DFT (PBE) run on hcp Ru (space group P63/mmc) finished: average volume per atom = 14 Å3/atom; vs expt.: volume = 13.55 Å³/atom (diffraction)
RPBE run on Zn2Mo3O8 (space group P6_3mc) finished: average volume per atom = 12 Å3/atom; vs expt.: volume = 11.03 Å³/atom (293 K, diffraction)
HSE06+D3 run on B2 ScRh (space group Pm-3m) finished: average volume per atom = 16 Å3/atom; vs expt.: volume = 16.45 Å³/atom (diffraction)
BEEF-vdW run on YMnO3 (space group P6_3cm) finished: average volume per atom = 13 Å3/atom; vs expt.: volume = 12.49 Å³/atom (diffraction)
revPBE+D3 run on CaZn2 (space group Imma) finished: average volume per atom = 20 Å3/atom
rev-vdW-DF2 run on D023 ZrAl3 (space group I4/mmm) finished: average volume per atom = 17 Å3/atom; vs expt.: volume = 17.28 Å³/atom (diffraction)
LAK run on half-Heusler ZrNiSn (space group F-43m) finished: average volume per atom = 20 Å3/atom; vs expt.: volume = 18.91 Å³/atom (diffraction)
B3LYP run on Ba2InSbSe5 (space group Cmc2_1) finished: average volume per atom = 32 Å3/atom; vs expt.: volume = 29.56 Å³/atom (153 K, diffraction)
r2SCAN+D4 run on MnSn2 (space group I4/mcm) finished: average volume per atom = 21 Å3/atom; vs expt.: volume = 20.13 Å³/atom (diffraction)
BEEF-vdW run on Sr2ZnSn2OS6 (space group P-421m) finished: average volume per atom = 26 Å3/atom
SCAN run on Cs2Sb (space group Pnma) finished: average volume per atom = 49 Å3/atom; vs expt.: volume = 46.27 Å³/atom (diffraction)
PBE0 run on Ru2VSi (space group Fm-3m) finished: average volume per atom = 13 Å3/atom
AM05 run on Cu12Sb4S13 tetrahedrite finished: average volume per atom = 18 Å3/atom; vs expt.: volume = 19.00 Å³/atom (295 K, diffraction)
r2SCAN+rVV10 run on Lu5In3 (space group P6_3/mcm) finished: average volume per atom = 26 Å3/atom
r2SCAN+rVV10 run on tetragonal spinel LiZnNbO4 finished: average volume per atom = 11 Å3/atom; vs expt.: volume = 11.09 Å³/atom (diffraction)
PET-OMat (a learned potential that was trained on PBE), at its own relaxed structure and not DFT's run on FeB-type YNi (space group Pnma) finished: average volume per atom = 20 Å3/atom; vs expt.: volume = 20.34 Å³/atom (diffraction)
r2SCAN+rVV10 run on LiV3O8 (space group P2_1/m) finished: average volume per atom = 11 Å3/atom; vs expt.: volume = 11.48 Å³/atom (diffraction)
optB88-vdW run on MnGeP2 chalcopyrite finished: average volume per atom = 20 Å3/atom
RPBE run on Cr2GaC (space group P63/mmc) finished: average volume per atom = 12 Å3/atom
r2SCAN+D3 run on GaCl3 (space group C2/m) finished: average volume per atom = 29 Å3/atom; vs expt.: volume = 29.31 Å³/atom (diffraction)
DFT (r2SCAN) run on GdMnO3 (space group Pnma) finished: average volume per atom = 12 Å3/atom; vs expt.: volume = 11.59 Å³/atom (diffraction)
vdW-DF-cx run on YbAs (space group Fm-3m) finished: average volume per atom = 23 Å3/atom; vs expt.: volume = 23.12 Å³/atom (diffraction)
revTPSS run on Zr3Al (space group Pm-3m) finished: average volume per atom = 21 Å3/atom; vs expt.: volume = 21.18 Å³/atom (diffraction)
LAK run on K2S (space group Fm-3m) finished: average volume per atom = 33 Å3/atom; vs expt.: volume = 33.65 Å³/atom (diffraction)
DFT (r2SCAN) run on cubic perovskite EuTiO3 finished: average volume per atom = 12 Å3/atom; vs expt.: volume = 11.91 Å³/atom (diffraction)
AM05 run on bcc V finished: average volume per atom = 13 Å3/atom; vs expt.: volume = 13.78 Å³/atom (diffraction)
revPBE+D3 run on CaCu5-type LaNi5 finished: average volume per atom = 14 Å3/atom; vs expt.: volume = 14.46 Å³/atom (diffraction)
r2SCANh run on Yb2Ni12P7 (space group P-6) finished: average volume per atom = 12 Å3/atom; vs expt.: volume = 12.36 Å³/atom (diffraction)
PET-MAD (a learned potential that was trained on r2SCAN), at its own relaxed structure and not DFT's run on YGa2 (space group P6/mmm) finished: average volume per atom = 21 Å3/atom; vs expt.: volume = 21.05 Å³/atom (diffraction)
vdW-DF-cx run on wolframite InTaO4 (space group P2/c) finished: average volume per atom = 12 Å3/atom; vs expt.: volume = 11.98 Å³/atom (diffraction)
LAK run on cubic Laves phase LaRu2 finished: average volume per atom = 21 Å3/atom; vs expt.: volume = 19.49 Å³/atom (diffraction)
r2SCAN0 run on Ni2NbAl (space group Fm-3m) finished: average volume per atom = 13 Å3/atom